Simulation summary

When AsF3 [Pna21] (at 3 GPa) is calculated with PBEsol+D3, the calculated min. direct gap is 4.558 eV. We ran SevenNet-l3i5 (machine-learned potential) on BaSrPtZn [R3m] and found that its lowest zone-centre optic mode frequency (negative when imaginary) is 52.14 1/cm. We ran r2SCAN on Ba2Mg2TeSe3 [Pm] and found that its average high-frequency dielectric constant is 5.949 and its long-wavelength index of refraction (isotropic average) is 2.439. Experiment gives KAlSiO4 (P63) a volume of 14.35 Å³/atom (diffraction). When KAlSiO4 [I-4] is calculated with PBEsol, the volume is 15.4 A^3/atom. We ran PBEsol on AuSrBaSb [F$\bar{4}$3m] and found that its K$_0$ is 40 GPa. When Al$_3$InAs$_3$Sb [P3m1] is calculated with LAK, the heat of formation is -0.41 eV/atom. We ran LDA on MgCdZn2S3Se [Cm] and found that its K$_0$ is 71 GPa. We ran r2SCAN on Ga$_6$InP$_5$As$_2$ [R3m] (uniaxially strained by -2.25% along [11$\bar{2}$0]) (remark: without LO-TO splitting) and found that its highest optical phonon frequency at Γ is 385 1/cm. When chalcopyrite CuBSe$_2$ [I$\bar{4}$2d] is calculated with r2SCAN, the K$_0$ is 98 GPa. When Ga$_3$Co$_4$Mn [R$\bar{3}$m] (-2.4% (0001) biaxial strain) is calculated with r2SCAN, the lowest zone-centre optic mode frequency (negative when imaginary) is 149.3 1/cm. We ran PBEsol on Si$_5$C$_3$ [I$\bar{4}$2m] and found that its volume is 12.4 A^3/atom. We ran SOGGA on Zn$_6$AuCa$_2$ [P$\bar{3}$m1] (remark: doubtful) and found that its D(E) averaged from about 0.2 eV below to about 0.2 eV above E$_F$ is 0.436 states/eV per atom. When ZnIr$_2$Zr [P4/mmm] (-1.5% (110) biaxial strain) is calculated with PET-OMat-S (machine-learned potential), the strain energy is 8.852 meV per atom and the half-trace of the in-plane stress tensor (compression negative) is -6.044 GPa. We ran r2SCANh+SOC on Ga$_5$In$_3$P$_2$As$_6$ [R3m] and found that its volume is 24.0 A^3/atom. When AlAs (cubic, F-43m) at ambient pressure is measured, the density is 3.76 g/cm³ (300 K). When wurtzite aluminum arsenide (at p = 4 GPa) is calculated with r2SCAN, the a-axis lattice constant is 3.941 Å, the length of lattice vector c is 6.486 Å, the theoretical density is 3.879 g/cm^3, the ⟨d$_{NN}$⟩ is 2.418 Å, the shortest As–neighbor distance in the first coordination shell is 2.418 Å and the distance from As to its farthest first-shell neighbor is 2.426 Å. When Ru$_3$As$_7$P$_5$ [P1] (uniaxially strained by +1% along [010]) is calculated with r2SCAN, the strain energy is 1.044 meV per atom and the uniaxial normal stress (compression negative) is 1.899 GPa. When V$_2$ZrO [Cmmm] is calculated with HSE06 (remark: doubtful: it relaxed to a cell whose proportions differ from the given one's by over 8%), the volume is 13.3 A^3/atom. When Pb2ZnSSe2 [Imm2] is calculated with r2SCAN+SOC, the heat of formation is -0.61 eV/atom. We ran r2SCAN on RuBaAs [P4/nmm] (-2% (001) biaxial strain) (remark: without LO-TO splitting) and found that its highest optical phonon frequency at Γ is 274 1/cm. We ran WC on Ag$_2$RuSc$_3$ [P4/mmm] and found that its volume is 18.2 A^3/atom. When Rb$_4$SSe [R$\bar{3}$m] (using the Cs$_4$SSe cell parameters) is calculated with HLE17, the calculated bandgap is 2.63 eV. When GaAg$_3$La [Cm] is calculated with LDA, the D(E) averaged from about 0.2 eV below to about 0.2 eV above E$_F$ is 0.463 states/eV per atom. We ran r2SCAN on HgMg$_3$O$_4$ [P$\bar{6}$m2] and found that its volume is 13.0 A^3/atom. We ran HSE06 on Zn$_4$Cu$_2$Rh [I4/mmm] (using the RhPt$_2$Zn$_4$ cell parameters) and found that its D(E) averaged from about 0.2 eV below to about 0.2 eV above E$_F$ is 0.247 states/eV per atom. When GeSi5C6 [P3m1] is calculated with r2SCAN+D3(BJ), the volume is 10.5 A^3/atom. When Ge2PtSe2S4 [Cm] is calculated with r2SCAN-L, the hole effective mass (harmonic mean over directions) is 0.585 m₀. We ran PBEsol on Na2SrPbBr6 [R3] and found that its Hill shear modulus is 6.34 GPa, its polycrystalline Young's modulus (Hill) is 17.14 GPa, its C$_{11}$ is 27.49 GPa, its C$_{12}$ is 16.31 GPa and its C$_{13}$ is 15.59 GPa. When Rb$_3$SeO$_4$H [P$\bar{4}$3m] is calculated with SG4, the lowest zone-centre optic mode frequency (negative when imaginary) is 43.65 1/cm, the average high-frequency dielectric constant is 2.557, the long-wavelength index of refraction (isotropic average) is 1.599 and the n$_e$ − n$_o$ is 0.000. When Ni$_2$CaB$_2$ [C2/c] is calculated with PBEsol, the heat of formation is -0.40 eV/atom. We ran r2SCAN on In$_2$La [Fd$\bar{3}$m] and found that its D(E) averaged from about 0.2 eV below to about 0.2 eV above E$_F$ is 0.568 states/eV per atom, its intraband plasma frequency ω$_p$ (isotropic average) is 3.105 eV and its direction-averaged ρλ is 22.48 10⁻¹⁶ Ω m². We ran r2SCAN+D4 on AuAlS2 [Pccm] and found that its calculated min. direct gap is 2.121 eV. When strontium hexafluorogermanate [Fm$\bar{3}$m] (+2.4% biaxial (111) strain at constant perpendicular cell length) is calculated with r2SCAN, the strain energy is 7.183 meV per atom and the half-trace of the in-plane stress tensor (compression negative) is 2.434 GPa.